DFT results

* RuPtAl2 (P4/mmm): PET-MAD-S 1.6 (machine-learned potential) lowest Γ-point phonon frequency excluding acoustic modes (imaginary reported as negative) 139.1 1/cm
* Ag2CO3 (disilver carbonate) (P21/m): HSE06 hybrid DFT lowest Γ-point phonon frequency excluding acoustic modes (imaginary reported as negative) 18.62 1/cm
* Ba2Cu3AgO4 (C2/m), at a pressure of 1.5 GPa: DFT (PBEsol) lowest Γ-point phonon frequency excluding acoustic modes (imaginary reported as negative) 23.12 1/cm
* W3Si4 (I4/mmm): DFT (PBEsol) lowest Γ-point phonon frequency excluding acoustic modes (imaginary reported as negative) 127.9 1/cm, phonon contribution to the basal-plane electrical resistivity at 300 K 19.77 μΩ·cm, phonon-induced electrical resistivity in the c direction at 300 K 16.81 μΩ·cm, λ_ep 0.130, electron mean free path at 300 K 20.05 nm
* Ag2Sc2S3Se (C2), (001)-plane biaxial strain: +2%, cell clamped out of plane: r2SCAN meta-GGA lowest Γ-point phonon frequency excluding acoustic modes (imaginary reported as negative) 34.22 1/cm, average ε_∞ 5.877, static refractive index n(0) averaged over directions 2.424
* K2CdCl2Br2 (I4/mmm), in the Rb2CdCl2Br2 lattice: HSE06 hybrid DFT lowest Γ-point phonon frequency excluding acoustic modes (imaginary reported as negative) 24.36 1/cm
* CaAgAl4Ge2 (R-3m): DFT (PBEsol) lowest Γ-point phonon frequency excluding acoustic modes (imaginary reported as negative) 64.85 1/cm
* SrLaRh2N2 (P-4m2): PET-OMat-S (machine-learned potential) lowest Γ-point phonon frequency excluding acoustic modes (imaginary reported as negative) 78.76 1/cm
* Ni2Te (Cmcm): r2SCAN+rVV10 lowest Γ-point phonon frequency excluding acoustic modes (imaginary reported as negative) 80.22 1/cm
* In4GeS3 (I4/mmm), -1% uniaxial strain along [100]: PET-OMat-S (machine-learned potential) lowest Γ-point phonon frequency excluding acoustic modes (imaginary reported as negative) 30.39 1/cm
* KMg2Cd2P3 (R-3m): r2SCAN meta-GGA lowest Γ-point phonon frequency excluding acoustic modes (imaginary reported as negative) 53.18 1/cm
* B8 baria, biaxially strained by -1% in the (10-10) plane: rigid-ion Morse (force field) lowest Γ-point phonon frequency excluding acoustic modes (imaginary reported as negative) 86.78 1/cm
* Li2ZnSi (F-43m): PET-OMAD-S (machine-learned potential) lowest Γ-point phonon frequency excluding acoustic modes (imaginary reported as negative) 217.4 1/cm
* KNS3 (R3m): r2SCAN meta-GGA lowest Γ-point phonon frequency excluding acoustic modes (imaginary reported as negative) 41.12 1/cm
* Al4PAsSb2 (P-4m2): DFT (PBEsol) lowest Γ-point phonon frequency excluding acoustic modes (imaginary reported as negative) 58.43 1/cm
* rutile germanium(IV) oxide, strained +4.5% in shear between [001] and [110]: DFT-LDA lowest Γ-point phonon frequency excluding acoustic modes (imaginary reported as negative) 147.5 1/cm, average ε_∞ 4.311, static refractive index n(0) averaged over directions 2.076 [experiment: unstrained GeO2 (P42/mnm): electronic permittivity 4.4 (along c); unstrained GeO2 (crystalline, 6-coordinated Ge, P42/mnm): refractive index 2.016 (at 589 nm, mean over crystal directions if anisotropic)]
* BaSrGa2Al2 (P4mm): SevenNet-0 (machine-learned potential) lowest Γ-point phonon frequency excluding acoustic modes (imaginary reported as negative) 51.96 1/cm
* VRu2 (Immm), (100)-plane biaxial strain: +1.6%, cell clamped out of plane: r2SCAN meta-GGA lowest Γ-point phonon frequency excluding acoustic modes (imaginary reported as negative) 63.33 1/cm
* InGaB2N4 (I-42m): PET-OMAD-S (machine-learned potential) lowest Γ-point phonon frequency excluding acoustic modes (imaginary reported as negative) 206.3 1/cm
* Hf5Zn (P-62m): DFT (PBEsol) lowest Γ-point phonon frequency excluding acoustic modes (imaginary reported as negative) 67.69 1/cm
* Ti2VBi (P4/mmm): DFT (PBEsol) lowest Γ-point phonon frequency excluding acoustic modes (imaginary reported as negative) 134.8 1/cm
* RaMgAsH (P3m1): PET-MAD-S 1.6 (machine-learned potential) lowest Γ-point phonon frequency excluding acoustic modes (imaginary reported as negative) 79.72 1/cm
* ZnSiN2 (R-3m): PET-MAD-S 1.6 (machine-learned potential) lowest Γ-point phonon frequency excluding acoustic modes (imaginary reported as negative) 110.8 1/cm, Tr(κ_L)/3 at 300 K 11.16 W m-1 K-1, κ_ph(300 K) perpendicular to the c axis 13.53 W m-1 K-1, κ_ph ∥ c at 300 K 6.420 W m-1 K-1, lattice thermal conductivity (κ_xx + κ_yy + κ_zz)/3 at 300 K with one isotope per element 11.41 W m-1 K-1
* In3Al2PSb4 (R3m), (0001)-plane biaxial strain: +3%, cell clamped out of plane: DFT (PBEsol) lowest Γ-point phonon frequency excluding acoustic modes (imaginary reported as negative) 27.97 1/cm
* Ru2AgGa4 (I4/mmm): PET-OMat-S (machine-learned potential) lowest Γ-point phonon frequency excluding acoustic modes (imaginary reported as negative) 52.20 1/cm
* MoCl6 (P-31m): optB86b-vdW lowest Γ-point phonon frequency excluding acoustic modes (imaginary reported as negative) 73.64 1/cm
* K2NaLiSSe (Pmm2), +0.5% biaxial strain in the (100) plane: r2SCAN+D3(BJ) lowest Γ-point phonon frequency excluding acoustic modes (imaginary reported as negative) 80.81 1/cm, average ε_∞ 3.468, static refractive index n(0) averaged over directions 1.862
* Ca2NiPt3 (R-3m): DFT (PBEsol) lowest Γ-point phonon frequency excluding acoustic modes (imaginary reported as negative) 76.73 1/cm
* Y2IrAgC (P4/mmm): HSE06 hybrid DFT lowest Γ-point phonon frequency excluding acoustic modes (imaginary reported as negative) 36.92 1/cm
* Cu2AgZn (Pm): r2SCAN meta-GGA lowest Γ-point phonon frequency excluding acoustic modes (imaginary reported as negative) 91.90 1/cm
* Cd3Zn3S2Te4 (Cm), biaxially strained by +0.5% in the (001) plane: PET-OMAD-S (machine-learned potential) lowest Γ-point phonon frequency excluding acoustic modes (imaginary reported as negative) 22.10 1/cm
* BaCaCu4Si4 (Cmmm): r2SCAN meta-GGA lowest Γ-point phonon frequency excluding acoustic modes (imaginary reported as negative) 68.50 1/cm